## Cs2LiGaCl6 (Fm-3m, #225)
SevenNet-0 (machine-learned potential) results
VRH shear modulus G: 7.70 GPa
modulus of elasticity (Hill average): 20.64 GPa
C11: 25.99 GPa
C12: 19.25 GPa
C44: 13.25 GPa
Poisson's ratio from the Hill-averaged bulk and shear moduli: 0.340

## CdHg3Zn2Se6 (P3m1)
hybrid DFT (HSE06) results
theoretical smallest valence-to-conduction band gap at the same k-point: 0.604 eV

## CaFeSi2O6 (C2/c, #15), -2% biaxial strain in the (100) plane
PET-OMat-S (machine-learned potential) results
mean atomic volume: 11 Å3/atom
observed: unstrained CaFeSi2O6 (C2/c): volume = 11.23 Å³/atom (100 K, diffraction)

## HgZnSeTe (R3m, #160), -2% biaxial strain in the (10-10) plane
DFT (PBEsol) results
unit-cell parameter c: 20.91 Å
density: 7.048 g/cm^3
mean nearest-neighbour distance: 2.570 Å
shortest Se–neighbor distance in the first coordination shell: 2.533 Å
maximum first-shell Se–neighbour separation r_max: 2.612 Å
(10-10) out-of-plane strain: 2.249 %

## TaAs (Fm-3m)
DFT (PBEsol) results
mean density of states in a window of roughly ±0.2 eV centred on E_F: 0.786 states/eV per atom
VRH shear modulus G: 45.86 GPa
modulus of elasticity (Hill average): 126.3 GPa
relative total energy (I41md phase taken as zero): 589.3 meV atom⁻¹

## PbHgSe2 (R3m, #160), on the lattice of PbHgTe2
PBE+D3(BJ) results
mean nearest-neighbour distance: 2.797 Å
mean bond length between the Se site and its 3 nearest neighbours: 2.797 Å

## MgZn3S4 (Pm-3m, #221), at 2.5 GPa
DFT (PBEsol) results
mean atomic volume: 16 Å3/atom

## CSi3 (P3m1, #156)
DFT (PBEsol) results
mean density of states in a window of roughly ±0.2 eV centred on E_F: 0.247 states/eV per atom
⟨v_F⟩: 5.553 10⁵ m/s
VRH shear modulus G: 56.72 GPa
modulus of elasticity (Hill average): 144.9 GPa
C11: 143.7 GPa
C12: 52.05 GPa

## Hf2GeSn (R3m, #160)
PET-OMat-S (machine-learned potential) results
remark: without LO-TO splitting
maximum zone-center phonon frequency (no LO-TO splitting): 200 cm⁻¹

## GeSiCSn (Pmm2, #25), at 5 GPa
PET-OMat-S (machine-learned potential) results
mean atomic volume: 18 Å3/atom

## MoGe2 (Pnma, #62), +3% uniaxial strain along [001]
r2SCAN+rVV10 results
mean density of states in a window of roughly ±0.4 eV centred on E_F: 0.137 states/eV per atom

## rock-salt SnSb (Fm-3m, #225)
r2SCAN+D3(BJ) results
mean density of states in a window of roughly ±0.2 eV centred on E_F: 0.363 states/eV per atom
⟨v_F⟩: 14.97 10⁵ m/s
VRH shear modulus G: 31.87 GPa
modulus of elasticity (Hill average): 81.65 GPa
C11: 144.7 GPa
C12: 20.83 GPa

## BeMgO2 (P3m1, #156)
DFT (PBE) results
CBM effective mass: 0.55 m₀

## Sn4Se5S3 (Cm), -1% biaxial strain in the (010) plane
LAK results
CBM effective mass: 0.36 m₀

## 1T-TiSe2 (P-3m1), -1.6% biaxial strain in the (0001) plane
PBE+D3(BJ) results
lowest ω_opt(Γ) (< 0 if imaginary): 140.6 cm⁻¹

## Y2BiSbO7 (Imma, #74), +1.8% shear strain between [001] and [010]
DFT (PBE) results
theoretical smallest valence-to-conduction band gap at the same k-point: 2.779 eV

## GaIn2PAs2 (P3m1, #156)
optB88-vdW results
mean atomic volume: 26 Å3/atom

## WVSe2Te2, 2D slab
DFT (PBEsol) results
remark: doubtful
work function Φ: 4.7 eV

## cubic SrF2, -1.6% biaxial strain in the (110) plane
DFT (PBEsol) results
hole conductivity effective mass (directional harmonic mean): 2.056 m₀
strain energy per atom: 3.821 meV atom⁻¹
mean in-plane stress σ_∥ (positive = tensile): -2.133 GPa

## Hf4ZrS2Se8 (P-3m1), at 3 GPa
PBE+D3(BJ) results
mean atomic volume: 22 Å3/atom

## WZrSe4 (P3m1)
rev-vdW-DF2 results
mean density of states in a window of roughly ±0.2 eV centred on E_F: 0.347 states/eV per atom

## TaSbO5 (I4mm)
B3LYP results
theoretical bandgap: 4.0 eV

## GaAl2N2As (Cm)
DFT-LDA results
mean density of states in a window of roughly ±0.4 eV centred on E_F: 0.090 states/eV per atom

## CuGaO2 (P4mm, #99)
r2SCAN+D3(BJ) results
remark: doubtful: it includes the strain energy of another functional's geometry
E_f: -0.8 eV atom⁻¹

## Sr2HfNbO6 (P4/mmm, #123)
DFT (PBEsol) results
E_f: -3.2 eV atom⁻¹

## Bi2Ti2O7 (Fd-3m)
LAK results
CBM effective mass: 1.16 m₀

## Si5C3 (Cm, #8), +2.25% shear strain between [001] and [010]
SCAN results
theoretical bandgap: 0.0 eV

## TaPtSe4 (P2/m, #10), at 3 GPa
PBE+D3(BJ) results
mean density of states in a window of roughly ±0.2 eV centred on E_F: 0.581 states/eV per atom

## Pb3HfTi2O9 (Cm, #8)
DFT (PBE) results
hole conductivity effective mass (directional harmonic mean): 0.506 m₀

## BaHfZn2 (P4/mmm), +1% uniaxial strain along [110]
SevenNet-l3i5 (machine-learned potential) results
remark: doubtful: it relaxed to a cell whose proportions differ from the given one's by over 8%
mean atomic volume: 25 Å3/atom

## KScNb2O6 (Amm2, #38)
DFT (PBE) results
mean density of states in a window of roughly ±0.2 eV centred on E_F: 0.336 states/eV per atom

## LaRhSi3 (I4mm, #107), +3.6% shear strain between [100] and [001]
DFT (PBE) results
lowest ω_opt(Γ) (< 0 if imaginary): 122.9 cm⁻¹